{"compound": "Ti2Ga2SnGe", "space_group": "P4mm", "system": "+1% uniaxial strain parallel to [110]", "method": "DFT-PBEsol", "DOS within ~0.2 eV of E_F [states/eV per atom]": 0.668, "strain energy per atom [meV/atom]": 0.910, "uniaxial normal stress (compression negative) [GPa]": 1.482}
{"compound": "HfWMo2N4", "space_group": "P2/m", "system": "+0.5% biaxial strain in the (100) plane", "method": "vdW-DF-cx", "DOS within ~0.2 eV of E_F [states/eV per atom]": 0.444}
{"compound": "CoNi3Ge2Si2", "space_group": "Pm", "system": "+1.5% uniaxial strain parallel to [001]", "method": "DFT-r2SCAN", "DOS within ~0.2 eV of E_F [states/eV per atom]": 0.285}
{"compound": "TiMoN2", "space_group": "P-3m1", "system": "at a pressure of 10 GPa", "method": "DFT-PBEsol", "DOS within ~0.2 eV of E_F [states/eV per atom]": 0.251}
{"compound": "A15 V3Pb", "space_group": "Pm-3n", "method": "DFT-PBEsol", "DOS within ~0.2 eV of E_F [states/eV per atom]": 1.363}
{"compound": "MoCoSi", "space_group": "P-62m", "method": "DFT-PBE", "DOS within ~0.2 eV of E_F [states/eV per atom]": 1.116}
{"compound": "CdSnSe2", "space_group": "P4mm", "method": "r2SCAN+rVV10", "DOS within ~0.2 eV of E_F [states/eV per atom]": 0.134}
{"compound": "TaNbCN", "space_group": "P63mc", "system": "-0.8% biaxial strain in the (0001) plane", "method": "LAK", "DOS within ~0.2 eV of E_F [states/eV per atom]": 0.280}
{"compound": "Hf2Ti3N5", "space_group": "R-3m", "system": "+2% biaxial strain in the (0001) plane, other dimensions held", "method": "DFT-r2SCAN", "DOS within ~0.2 eV of E_F [states/eV per atom]": 0.407}
{"compound": "TiPdZn2", "space_group": "P4/mmm", "system": "on the lattice of TiNiZn2", "method": "DFT-PBEsol", "DOS within ~0.2 eV of E_F [states/eV per atom]": 0.743, "avg. Fermi velocity v_F [10⁵ m/s]": 3.740}
{"compound": "Ag2Ni3Sn2", "space_group": "C2/m", "system": "uniaxial ε_[010] = +1.5%, ε_⊥ = 0", "method": "rSCAN", "DOS within ~0.2 eV of E_F [states/eV per atom]": 0.582, "strain energy per atom [meV/atom]": 1.505, "uniaxial normal stress (compression negative) [GPa]": 1.881}
{"compound": "Ti3CN2", "space_group": "P-3m1", "method": "DFT (LDA)", "DOS within ~0.2 eV of E_F [states/eV per atom]": 0.371}
{"compound": "beta-MnO2", "space_group": "P42/mnm", "method": "DFT-PBE", "DOS within ~0.2 eV of E_F [states/eV per atom]": 0.187, "max. atomic spin moment m_s [Bohr magnetons]": 2.444, "lab value": "ordered moment = 2.34 μB (rutile, for Mn, neutron scattering)"}
{"compound": "layered perovskite Sr2MoO4", "method": "DFT-PBE", "DOS within ~0.2 eV of E_F [states/eV per atom]": 0.354}
{"compound": "MoZrS4", "space_group": "Cmmm", "method": "LAK", "DOS within ~0.2 eV of E_F [states/eV per atom]": 0.793}
{"compound": "Ni3Au3Sn2", "space_group": "P-6m2", "method": "DFT-PBEsol", "DOS within ~0.2 eV of E_F [states/eV per atom]": 0.587}